Computed values

Ni5OF8 (space group Immm) by r²SCAN+U => shear modulus 22 GPa, Young's modulus of elasticity 61 GPa
SnIr2Si2 (space group I4/mmm) by r²SCAN+rVV10 => shear modulus 73 GPa, Young's modulus of elasticity 191 GPa
Au5Cu2 (space group C2/c) by r2SCAN meta-GGA => shear modulus 22 GPa, Young's modulus of elasticity 64 GPa
NbO-type molybdenum mononitride by DFT (PBEsol) => shear modulus 205 GPa, Young's modulus of elasticity 511 GPa [experimental value: MoN (P63mc): shear modulus = 190 GPa (ultrasonic sound velocities)]